{"compound": "ordered Zr0.5Ti0.5N", "space_group": "No. 187", "system": "ε_biax = +0.75% in the (0001) plane", "method": "r2SCAN", "D(E) averaged from about 0.2 eV below to about 0.2 eV above EF [states/eV per atom]": 0.274, "strain-induced change in total energy [meV/atom]": 2.097, "average of the two in-plane principal stresses (tension taken as positive) [GPa]": 4.605}
{"compound": "LuNi2B2C", "space_group": "No. 139", "system": "ε_biax = -0.5% in the (110) plane", "method": "PET-OMat-S (machine-learned potential)", "volume [A^3/atom]": 10.5}
{"compound": "GeSb2Te4", "space_group": "No. 166", "system": "uniaxial strain ∥ [1-100]: -1%", "method": "LDA", "calculated Eg [eV]": 0.00}
{"compound": "tin platinum sulfide (SnPtS4)", "space_group": "No. 10", "system": "using the TiPtS4 cell parameters", "method": "r²SCAN+rVV10", "directional harmonic mean hole mass ⟨1/mh*⟩⁻¹ [m0]": 0.686}
{"compound": "vanadium manganese cobalt arsenide (V2MnCoAs2)", "space_group": "No. 160", "method": "PBE+U", "average electron effective mass [m0]": 1.08}
{"compound": "alpha-quartz SiO2", "method": "PBE", "calculated direct gap Eg,dir [eV]": 6.061, "lab value": "SiO2 (P42/mnm): optical gap 8.75 eV (single crystal, 290 K, optical absorption threshold)"}
{"compound": "europium tungsten carbide (Eu3WC7)", "space_group": "No. 63", "method": "PBE+U", "ΔEf [eV per atom]": 0.38}
{"compound": "Ge2Si", "space_group": "No. 119", "system": "ε_biax = -1% in the (001) plane", "method": "GFN1-xTB (tight binding)", "remark": "without LO-TO splitting", "maximum zone-center phonon frequency (no LO-TO splitting) [cm^-1]": 332}
{"compound": "Ag3AuCu2Sn2", "space_group": "Pm", "system": "+3% biaxial strain in the (010) plane", "method": "PW91", "volume [A^3/atom]": 18.4}
{"compound": "ordered Hg0.5Zn0.5O", "space_group": "No. 65", "method": "PBE", "first-shell Zn bond distance (max.) [angstrom]": 2.017}
{"compound": "CO2", "space_group": "No. 154", "method": "r2SCAN", "remark": "without LO-TO splitting", "maximum zone-center phonon frequency (no LO-TO splitting) [cm^-1]": 1193, "lab value": "CO2 (alpha-CO2 (cubic), Pa-3): highest zone-centre phonon 2344 cm⁻¹ (film, 65 K, infrared transmission spectroscopy)"}
{"compound": "2H-WSe2", "system": "ε_biax = +4.5% in the (0001) plane", "method": "GW (G0W0@PBE)", "remark": "doubtful", "calculated Eg [eV]": 0.88, "lab value": "unstrained WSe2 (2H, P63/mmc): band gap 1.2 eV"}
{"compound": "BaPI", "space_group": "No. 9", "system": "ε_biax = +0.8% in the (010) plane", "method": "PBE", "remark": "without LO-TO splitting", "maximum zone-center phonon frequency (no LO-TO splitting) [cm^-1]": 197}
{"compound": "Ga3PAs2", "space_group": "Pmm2", "system": "+1% biaxial strain in the (100) plane", "method": "PBEsol+D3(BJ)", "calculated direct gap Eg,dir [eV]": 0.696}
{"compound": "LaNiBN", "space_group": "No. 129", "system": "ε_biax = +1.6% in the (110) plane", "method": "PBEsol", "D(E) averaged from about 0.2 eV below to about 0.2 eV above EF [states/eV per atom]": 0.443, "strain-induced change in total energy [meV/atom]": 5.776, "average of the two in-plane principal stresses (tension taken as positive) [GPa]": 4.614}
{"compound": "WSeTe", "system": "nanosheet, uniaxial ε = +1.5% along the shortest lattice translation", "method": "HSE06@PBE", "remark": "doubtful", "electron affinity (EA) [eV]": 3.52}
{"compound": "Sr2MgWO6", "space_group": "I4/m", "system": "-1.2% biaxial strain in the (001) plane", "method": "PBE", "remark": "doubtful", "directional harmonic mean hole mass ⟨1/mh*⟩⁻¹ [m0]": 2.076}
{"compound": "scandium indium aluminum oxide (ScIn2AlO6)", "space_group": "No. 146", "system": "uniaxial strain ∥ [0001]: +2%", "method": "PBE", "remark": "doubtful", "directional harmonic mean hole mass ⟨1/mh*⟩⁻¹ [m0]": 2.066}
{"compound": "ordered W0.5Mo0.5Al5", "space_group": "No. 149", "system": "uniaxial strain ∥ [11-20]: -1%", "method": "PBE", "average transverse strain [%]": 0.186}
{"compound": "Ni3Cu3Sn2", "space_group": "Amm2", "system": "-4.5% biaxial strain in the (001) plane, other dimensions held", "method": "PBE", "D(E) averaged from about 0.2 eV below to about 0.2 eV above EF [states/eV per atom]": 0.499, "strain-induced change in total energy [meV/atom]": 63.20, "average of the two in-plane principal stresses (tension taken as positive) [GPa]": -18.25}
{"compound": "L12 LuPd3", "method": "PBEsol", "volume [A^3/atom]": 16.3, "lab value": "volume 16.35 Å³/atom (diffraction)"}
{"compound": "ordered Hf0.6Zr0.4N", "space_group": "No. 12", "system": "uniaxially strained by -2.4% along [001], zero transverse strain", "method": "optB88-vdW", "remark": "doubtful: it includes the strain energy of another functional's geometry", "strain-induced change in total energy [meV/atom]": 17.26}
{"compound": "ordered Sn0.2Ge0.8", "space_group": "No. 160", "system": "ε_biax = +1.2% in the (010) plane", "method": "GFN1-xTB (tight binding)", "volume [A^3/atom]": 26.2}
{"compound": "Hf-Ga compound Hf5Ga3", "space_group": "No. 193", "system": "ε_biax = +1.2% in the (0001) plane", "method": "r2SCAN", "volume [A^3/atom]": 19.7, "lab value": "unstrained Hf5Ga3 (P63/mcm): volume 19.48 Å³/atom (diffraction)"}
{"compound": "2H-SiC", "space_group": "P63mc", "method": "GFN1-xTB (tight binding)", "ΔE (vs. R3m phase) [meV/atom]": 21.93}
{"compound": "ordered W0.5Mo0.5Se1.5Te0.5", "system": "nanosheet, uniaxial ε = -1.5% along the shortest lattice translation", "method": "PBE", "remark": "doubtful", "ionization potential (IP) [eV]": 5.20}
{"compound": "ordered Ga0.5In0.5N", "space_group": "No. 156", "method": "SevenNet-0+D3(BJ) (machine-learned potential)", "volume [A^3/atom]": 13.6}
{"compound": "Au-Ag-In compound AuAg3In", "space_group": "No. 160", "system": "ε_biax = +0.75% in the (0001) plane", "method": "WC", "remark": "doubtful", "D(E) averaged from about 0.2 eV below to about 0.2 eV above EF [states/eV per atom]": 0.323}
{"compound": "Rh3Pb2Se2", "space_group": "R-3m", "method": "PBEsol", "volume [A^3/atom]": 19.4}
{"compound": "Nb-Co-Pb compound NbCoPb", "space_group": "No. 216", "system": "ε_biax = +4.5% in the (110) plane", "method": "WC", "calculated direct gap Eg,dir [eV]": 0.516}
{"compound": "ordered Hf0.5Zr0.5Se2", "system": "nanosheet, uniaxial ε = +3% along the shortest lattice translation", "method": "HSE06", "ionization potential (IP) [eV]": 5.91}
{"compound": "ruthenium nickel germanide (RuNiGe2)", "space_group": "No. 31", "system": "at p = 15 GPa", "method": "PBEsol", "volume [A^3/atom]": 13.0}